Formula; Space group; Case; Method; Remark; Result; experiment
orthorhombic MnMgCaO4; Fmm2; -; DFT-PBEsol; -; volume 10.7 Å³/atom; -
SnSe2; -; sheet, on the lattice of ZrSe2; DFT-PBEsol; -; "mean distance to the nearest neighbour 2.694 Å; height between the outermost atoms 3.217 Å; mean distance from the Sn site to its 6 nearest neighbours 2.694 Å"; -
monoclinic InCuI4; P2/m; at p = 1.5 GPa; DFT (LDA); -; volume 28.8 Å³/atom; -
monoclinic HZO (HfZrO4); Pc; under biaxial strain of +0.5% in the (010) plane; HSE06@PBE; -; calculated smallest direct gap 5.771 eV; -
orthorhombic tantalum pentoxide (Ta2O5); Cmmm; ε_[100] = +1.5%, uniaxial; DFT-PBE; doubtful; mean electron mass 0.41 m_e; -
Na6SiWO8; P2; -; DFT (LDA); doubtful; hole mass (harmonic mean over directions) 2.734 m_e; -
rhombohedral BiKO2; R-3m; at p = 2.5 GPa; HSE06@PBE; -; calculated band gap 1.87 eV; -
rhombohedral SnPbSTe; R3m; -; DFT-PBE; -; calculated band gap 0.26 eV; -
hcp aluminum; P63/mmc; [1-100], [11-20] shear strain component = +4.5%; DFT-r2SCAN; -; shear stress 1.830 GPa; -
rhombohedral NbLiS3; R3c; -; SevenNet-0+D3(BJ) (machine-learned potential); without LO-TO splitting; top optical phonon 451 cm-1; -
orthorhombic Ni3CoSi8; Cmmm; ε_[001] = -3%, uniaxial; MACE-MPA-0 (machine-learned potential); -; volume 13.2 Å³/atom; -
Pd2Ni2SiGe3; Pm; +3% uniaxial strain along [100]; DFT-r2SCAN; -; "longest distance from Si to its first shell of neighbours 2.734 Å; mean transverse strain -1.157 %"; -
monoclinic Mo3WN4; P2/m; ε_[010] = +1%, uniaxial; DFT-PBEsol; -; calculated band gap 0.00 eV; -
monoclinic In2YN3; C2/c; -; DFT-r2SCAN; doubtful; hole mass (harmonic mean over directions) 0.623 m_e; -
Co3Pd; P-3m1; +3% uniaxial strain along [0001]; MEAM (force field); -; volume 12.3 Å³/atom; -
monoclinic Fe4Cr; C2/m; ε_[001] = +3.6%, uniaxial; DFT (LDA); -; "density of states within about 0.2 eV of the Fermi level 0.920 states/eV per atom; spin polarisation near the Fermi level 22.08 %; largest spin moment on one atom 2.139 μB"; -
rhombohedral WHfCSi; R3m; -; DFT-PBEsol; -; "density of states within about 0.2 eV of the Fermi level 0.413 states/eV per atom; mean Fermi velocity 3.900 10⁵ m/s"; -
monoclinic Pt3PdGe4; Pm; -; DFT-PBE; -; volume 17.0 Å³/atom; -
monoclinic Al9Ir2; P21/c; ε_[001] = -3.6%, uniaxial; DFT (LDA); -; calculated band gap 0.00 eV; -
hexagonal ReAsF; P-6m2; -; optB86b-vdW; -; energy of formation -0.18 eV/atom; -
tetragonal Al2CoIr; P4/mmm; uniaxially strained by +3.6% along [001], zero transverse strain; CHGNet 0.3.0 (machine-learned potential); -; "energy relative to the unstrained cell 9.929 meV/atom; uniaxial stress, positive in tension 6.997 GPa"; -
tetragonal MoW3O12; P4; -; DFT-PBEsol; -; volume 13.5 Å³/atom; -
AgGaSn; I4mm; -; DFT-PBE; doubtful; "density of states within about 0.2 eV of the Fermi level 0.393 states/eV per atom; mean Fermi velocity 11.69 10⁵ m/s"; -
NiAs-type molybdenum mononitride; P63/mmc; ε_[0001] = -0.5%, uniaxial; DFT-r2SCAN; -; "density of states within about 0.2 eV of the Fermi level 0.807 states/eV per atom; mean Fermi velocity 3.633 10⁵ m/s"; -
tetragonal Sn3CGe2; I-4m2; ε_[110] = +3%, uniaxial; DFT-PBEsol; -; calculated band gap 0.00 eV; -
tetragonal NbPb2LaO6; P4/mmm; -; DFT-PBEsol; -; energy of formation -1.93 eV/atom; -
tetragonal Li2SbNbO6; P4/m; -; SevenNet-l3i5 (machine-learned potential); -; volume 11.6 Å³/atom; -
Ce2HfO6; I4/mmm; -; DFT-PBEsol; -; "density 8.377 g/cm³; mean distance to the nearest neighbour 2.263 Å; lattice constant a 3.719 Å; lattice constant c 15.90 Å; shortest distance from Hf to another atom 2.225 Å"; -
hexagonal ZnMg; P-6m2; under biaxial strain of -0.75% in the (0001) plane; DFT-r2SCAN; -; "density of states within about 0.2 eV of the Fermi level 0.281 states/eV per atom; mean Fermi velocity 11.15 10⁵ m/s; energy relative to the unstrained cell 0.624 meV/atom; mean in-plane stress, positive in tension -0.789 GPa"; -
tetragonal MnHfSr2O6; P4/mmm; input structure in space group P4/mmm; DFT (LDA); not the ground state; largest spin moment on one atom 2.344 μB; -
MnCdCl4; -; 2D form, uniaxial strain of +1% in the sheet plane, transverse to the shortest primitive vector; DFT-HSE06; -; calculated band gap 4.63 eV; -
α-quartz germanium dioxide; P3221; under biaxial strain of +2% in the (0001) plane; DFT-PBEsol; -; volume 14.0 Å³/atom; unstrained GeO2 (P3121): volume 13.54 Å³/atom (298 K, diffraction)